crystal	space group	case	measured	functional	remark	result
Pu3Ge	P4mm	-	-	PET-OMat-S (machine-learned potential)	doubtful	VRH shear modulus G 38.89 GPa; E_Hill 86.34 GPa; elastic stiffness constant C11 62.51 GPa; elastic stiffness constant C12 24.15 GPa; elastic stiffness constant C13 24.22 GPa; elastic stiffness constant C33 62.01 GPa
intermetallic FeRu3	Pmm2	-	-	DFT-r2SCAN	-	ρ 11.69 g/cm3; mean NN distance 2.578 Å; unit-cell edge length a 2.668 Å; cell parameter along the b axis 4.165 Å; cell length c 4.592 Å; avg. NN distance at the Fe site (12 neighbors) 2.615 Å
intermetallic Ti3MnFe2	P4/mmm	-	-	optB88-vdW	doubtful	net magnetization 0.04 μ_B/atom
ordered Hg0.25Zn0.75S	P3m1	biaxial ε∥ = -2%, (0001) plane	-	DFT-HSE06	-	computed smallest direct gap 1.804 eV; hole conductivity effective mass (directional harmonic mean) 0.545 m_0
CsAgO	I4/mmm	-	volume 26.96 Å³/atom (diffraction)	DFT-r2SCAN	-	atomic volume 27.2 Å³/atom
scandium bismuth selenide Sc5BiSe4	Immm	biaxial ε∥ = +0.5%, (001) plane	-	DFT-PBEsol	-	DOS within ~0.2 eV of EF 0.548 states/eV per atom; ΔE vs. the undeformed cell 0.503 meV/atom; half-trace of the in-plane stress tensor (compression negative) 0.719 GPa
Ni3O4	Cmmm	-	-	DFT-r2SCAN	-	atomic volume 9.4 Å³/atom
barium lead chloride BaPbCl	R-3m	-	-	rev-vdW-DF2	-	VRH shear modulus G 14.17 GPa; E_Hill 37.03 GPa; elastic stiffness constant C11 51.70 GPa; elastic stiffness constant C12 28.31 GPa; elastic stiffness constant C13 21.51 GPa; elastic stiffness constant C33 43.64 GPa
intermetallic TaPd	Pm-3m	-	-	DFT-r2SCAN	-	ρ 14.42 g/cm3; mean NN distance 2.780 Å; unit-cell edge length a 3.210 Å; minimum pair distance r_min around Pd sites 2.780 Å
lithium palladium antimonide LiPd2Sb	Fm-3m	-	-	PBEsol+SOC	-	computed VBM–CBM gap 0.00 eV
ScNb4Fe5	P4/mmm	-1.2% uniaxial strain along [100]	-	DFT-r2SCAN	-	net magnetization 0.37 μ_B/atom
Sc2In3Ga2N7	I4mm	at 2 GPa	-	DFT-r2SCAN	-	computed smallest direct gap 0.987 eV
intermetallic NbWIrCu	Pmm2	-	-	PET-OMat-S (machine-learned potential)	-	bulk modulus B0 234 GPa
SnAs2Se2Te2	I-4m2	at the lattice parameters of SnSb2Se2Te2	-	DFT-r2SCAN	-	mean NN distance 2.850 Å; avg. NN distance at the As site (6 neighbors) 2.961 Å
barium bismuth oxide BaBiO3	Pm-3m	under 2 GPa pressure	-	DFT-r2SCAN	-	VRH Poisson's ratio 0.282; polycrystalline longitudinal sound velocity 5.266 km s⁻¹; transverse wave speed cT in a polycrystalline solid 2.901 km s⁻¹; elastic Debye temperature θD 378.3 K
titanium germanide Ti2Ge3	C2/m	-	-	PET-OMat-S (machine-learned potential)	-	bulk modulus B0 100 GPa
cubic TiS2	-	-2.4% [001] uniaxial strain	unstrained TiS2 (C2/m): volume 39.12 Å³/atom (diffraction)	WC	-	atomic volume 18.4 Å³/atom
intermetallic MoRh	P4/mmm	biaxial ε∥ = -2.4%, (001) plane	-	LAK	-	DOS within ~0.2 eV of EF 0.506 states/eV per atom; average band velocity magnitude at EF 7.727 10⁵ m/s
AgCdSbS4	C2	C2 ordering	-	EV93	-	hole conductivity effective mass (directional harmonic mean) 2.069 m_0
titanium niobium nitride Ti2NbN3	Immm	biaxial ε∥ = -2%, (010) plane	-	DFT-PBEsol	-	DOS within ~0.2 eV of EF 0.411 states/eV per atom; ΔE vs. the undeformed cell 20.42 meV/atom; half-trace of the in-plane stress tensor (compression negative) -17.46 GPa
SiN2	Pa-3	-1.2% uniaxial strain along [001]	-	PET-OMat-S (machine-learned potential)	-	ΔE vs. the undeformed cell 2.249 meV/atom; uniaxial stress σ (positive in tension) -8.123 GPa
strontium cobalt copper phosphide Sr2CoCuP2	P-6m2	-	-	DFT-HSE06	-	computed VBM–CBM gap 0.00 eV
thallium aluminum oxide TlAlO2	Ima2	at the lattice parameters of TlGaO2	-	DFT-HSE06	-	computed smallest direct gap 3.926 eV
C4H8N10O8	P-1	-	volume 9.79 Å³/atom (296 K, diffraction)	PET-OMAD-S+D3(BJ) (machine-learned potential)	-	atomic volume 9.7 Å³/atom
wolframite InTaO4	P2/c	+1% biaxial strain in the (010) plane	-	DFT-r2SCAN	-	hole conductivity effective mass (directional harmonic mean) 1.998 m_0; median photon energy of the optical transitions 8.171 eV; ΔE vs. the undeformed cell 2.106 meV/atom; half-trace of the in-plane stress tensor (compression negative) 3.024 GPa
intermetallic Nb4Cu3	P6/mmm	-	-	DFT-HSE06	-	computed VBM–CBM gap 0.00 eV
Al7NP6	R3m	-	-	DFT-PBEsol	-	hole conductivity effective mass (directional harmonic mean) 0.390 m_0
intermetallic V6Cr2Mo3In	Immm	under 3 GPa pressure	-	DFT-PBEsol	-	atomic volume 13.5 Å³/atom
intermetallic Sc6Zn6In2Sn	C2/m	-	-	DFT-r2SCAN	-	DOS within ~0.4 eV of EF 0.737 states/eV per atom
Cu2SO3	P21/c	+0.8% biaxial strain in the (010) plane	-	DFT-r2SCAN	-	threshold energy for strong absorption (10 per micrometer) 2.601 eV; reflectivity R(λ = 589 nm) 20.30 %; n at 589 nm 2.636; 589 nm extinction coefficient 0.094; n at 193 nm 1.804; 193 nm extinction coefficient 0.807
Nb2SN	P63/mmc	-	-	PET-OMat-S (machine-learned potential)	-	atomic volume 14.1 Å³/atom
nickel copper oxide Ni3CuO	Pm-3m	-	-	DFT-r2SCAN	-	lowest ω_opt(Γ) (< 0 if imaginary) 149.8 cm⁻¹